DFT (PBEsol) gives YCuOTe (P4/nmm, No. 129) an incompressibility of 84 GPa.

AM05 predicts that TlMnF₆ (R3̄, No. 148) (in the TlCoF₆ lattice) has a density of electronic states g(E) within roughly 0.2 eV on either side of the Fermi level of 0.227 states/eV per atom, a DOS spin polarization near EF of 7.27 % and a highest spin moment of any atom of 2.465 μ_B.

PBEsol+D3(BJ) predicts that ordered ZnS₀.₆Te₀.₂Se₀.₂ (P1, No. 1) (remark: doubtful: it includes the strain energy of another functional's geometry) has a heat of formation of -0.7 eV per atom.

DFT (PBEsol) predicts that Ca₂PtIn (P4/mmm, No. 123) has an elastic tensor component C33 of 51.54 GPa, an elastic tensor component C44 of 37.05 GPa, a Hill-averaged Poisson ratio of 0.315, a speed of sound (longitudinal, polycrystalline) of 3.443 km/s, a transverse acoustic velocity vT in polycrystalline form of 1.789 km/s and an elastic-constant Debye temperature TD of 208.0 K.

DFT (r2SCAN) predicts that LiTe₂S (Cm, No. 8) has a heat of formation of -0.4 eV per atom.

mBJ predicts that BaAl₂O₄ (barium aluminate) (P6₃22, No. 182) has a theoretical lowest direct band-gap energy E_dir of 6.529 eV. As measured, BaAl2O4 (P63) has an optical gap of 6.5 eV (roughly, at 10 K, by ultraviolet excitation spectroscopy, on a powder).

hybrid DFT (HSE06) gives Ti₄RuCu (P4/mmm, No. 123) a volume of 15 Å^3/atom.

DFT (r2SCAN) gives La₂PdGa (P4/mmm, No. 123) a lattice constant a of 3.672 Å, a c lattice constant of 7.652 Å, a mass density of 7.305 g/cm³ and an average nearest-neighbor distance of 3.204 Å.

HSE03 predicts that ScCdNi₄ (F4̄3m, No. 216) has a volume of 13 Å^3/atom.

DFT (r2SCAN) gives Ca₃TaO₄ (P2/c, No. 13) a lowest zone-center optical phonon frequency (negative if imaginary) of -94.39 cm^-1.

LAK predicts that Sr₃SSe₂ (P3̄m1, No. 164) has a heat of formation of -2.4 eV per atom.

DFT (PBEsol) predicts that MgAg₂SbS₄ (I4̄2m, No. 121) has an elastic tensor component C33 of 66.10 GPa, an elastic tensor component C44 of 11.53 GPa, a Hill-averaged Poisson ratio of 0.429, a speed of sound (longitudinal, polycrystalline) of 4.043 km/s, a transverse acoustic velocity vT in polycrystalline form of 1.423 km/s and an elastic-constant Debye temperature TD of 167.3 K.

DFT (r2SCAN) predicts that MgSc₂Ga (Fm3̄m, No. 225) has a heat of formation of -0.4 eV per atom.

hybrid DFT (HSE06) predicts that PrTeF (P4/nmm, No. 129) has a theoretical band gap of 1.0 eV.

MS2 predicts that Na₂BiH (I4mm, No. 107) has an average electron effective mass of 0.11 m_0.

DFT (r2SCAN) gives CrMn₂Ga (Fm3̄m, No. 225) (remark: doubtful: the run may have ended in a false, metastable or unconverged electronic or spin state) a heat of formation of 0.2 eV per atom.

SevenNet-0 (machine-learned potential) gives CsCl-type RhIn (biaxially strained by -2% in the (001) plane) a lowest zone-center optical phonon frequency (negative if imaginary) of 148.4 cm^-1.

hybrid DFT (HSE06) gives GaNbO₄ (gallium niobate) (F4̄3m, No. 216) a volume of 25 Å^3/atom. In the lab, GaNbO4 (C2) shows a volume of 12.59 Å³/atom (diffraction).

SCAN gives YRhC₂ (Amm2, No. 38) (remark: doubtful: it includes the strain energy of another functional's geometry) a heat of formation of -0.5 eV per atom.

HISS predicts that Ga3AlN3As (R3m) has a theoretical band gap of 0.8 eV.

hybrid DFT (HSE06) gives Hf₄Cr (I4/m, No. 87) a volume of 21 Å^3/atom.

PET-OMAD-S (machine-learned potential) gives Be₅Ti (P6/mmm, No. 191) a heat of formation of -0.2 eV per atom.

DFT (r2SCAN) gives Ga7P6As (R3m) a volume of 21 Å^3/atom.

MACE-MPA-0 (machine-learned potential) gives Ga₄BAs₅ (R3m, No. 160) (+1% [112̄0] uniaxial strain, lateral dimensions fixed) a lowest zone-center optical phonon frequency (negative if imaginary) of 43.70 cm^-1.

DFT (PBEsol) gives PtNiCu₂ (I4/mmm, No. 139) a ρ(300 K) of 7 micro-ohm cm.

DFT (r2SCAN) gives WCl₃ (tungsten(III) chloride) (R3̄c, No. 167) (remark: doubtful: a missing or small moment may come from starting with too little spin, or none) a volume of 21 Å^3/atom.

DFT (LDA) gives Ba₂ScRuO₆ (Fm3̄m, No. 225) (remark: not the ground state; doubtful) a volume of 13 Å^3/atom.

DFT (r2SCAN) predicts that Ru₂CuAl (P4/mmm, No. 123) (remark: without LO-TO splitting) has an ω_max(Γ) of 349 cm^-1.

DFT (r2SCAN) gives NbRu₄Zn₂Ge (P4/mmm, No. 123) a ρ(300 K) of 19 micro-ohm cm.

MVS predicts that ordered Mg₀.₅Cd₀.₅O (I4̄2d, No. 122) has a theoretical lowest direct band-gap energy E_dir of 1.929 eV.

DFT (LDA) gives ScZnAlO4 (R3m) (-3.6% uniaxial strain along [0001], other dimensions held) a ΔE vs. the undeformed cell of 14.70 meV/atom and a uniaxial stress (tension positive) of -12.82 GPa.

DFT (r2SCAN) predicts that B3P2Sb (P3m1) has a theoretical lowest direct band-gap energy E_dir of 1.770 eV.